First-principles data

Y2Sc3BN6 (P3m1, #156) / SevenNet-l3i5 (machine-learned potential) / volume 11.6 Å³ per atom
ordered In0.5Ga0.25Al0.25N (P3m1, #156) / r²SCAN / volume 13.2 Å³ per atom
K2OsCl4Br2 (Imm2, #44) / PBEsol / volume 26.8 Å³ per atom
HgCdS2 (P3m1) / PBE / volume 26.5 Å³ per atom
ordered NiSi0.25Ge0.75 (Pm, #6), under biaxial strain of +1% in the (001) plane / MACE-MPA-0 (machine-learned potential) / volume 13.4 Å³ per atom
Ni3Au5 (P4mm, #99) / PBE / volume 15.3 Å³ per atom
bcc Nb / PBEsol / volume 17.7 Å³ per atom [experiment: volume = 18.56 Å³/atom (diffraction)]
ordered Y3Sc0.5In0.5N4 (C2/m, #12) / SevenNet-l3i5 (machine-learned potential) / volume 14.2 Å³ per atom
ScTaSbP (P-6m2, #187), ordering with P-6m2 symmetry, 35% of pairs unlike / PBEsol / volume 19.3 Å³ per atom
Cr3Si-type Nb3Pt, uniaxial strain ∥ [110]: -2% / PET-OMat-S (machine-learned potential) / volume 17.5 Å³ per atom [experiment: unstrained Nb3Pt (Pm-3n): volume = 17.16 Å³/atom (diffraction)]
Ni2AuSn (Fm-3m) / PBEsol / volume 14.2 Å³ per atom
YSi2VO8 (I-4m2) / PBE / volume 10.9 Å³ per atom
SnGe5Se2Te4 (Cm), +2% uniaxial strain along [001] / LDA / volume 25.8 Å³ per atom
Nb3Ge (Pm-3m, #221) / LDA / volume 16.3 Å³ per atom [experiment: Nb3Ge (Pm-3n): volume = 17.25 Å³/atom (diffraction)]
MoCu (R-3m, #166) / PBEsol / volume 13.8 Å³ per atom
InGa2Sb3 (P3m1, #156), 1.5 GPa / r²SCAN / volume 30.1 Å³ per atom
rocksalt CaO / PBE / volume 14.2 Å³ per atom [experiment: volume = 13.92 Å³/atom (300 K, diffraction)]
WNbC (P3m1) / PET-OMat-S (machine-learned potential) / volume 13.4 Å³ per atom
ordered Ba0.5Sr0.5HfO3 (Fm-3m, #225) / PBEsol / volume 14.1 Å³ per atom
Ga6P3As2Sb (Cm, #8), under biaxial strain of +1% in the (010) plane / GFN1-xTB (tight binding) / volume 24.2 Å³ per atom
RhAl3 (Pm-3m, #221) / PBEsol / volume 14.3 Å³ per atom
tetragonal ZrO2 / optB88-vdW / volume 11.5 Å³ per atom [experiment: volume = 11.16 Å³/atom (diffraction)]
cubic LaAlO3 (Pm-3m) / r²SCAN / volume 10.8 Å³ per atom [experiment: volume = 11.11 Å³/atom (diffraction)]
Ba2ZrTiO6 (P4/mmm) / r²SCAN / volume 13.8 Å³ per atom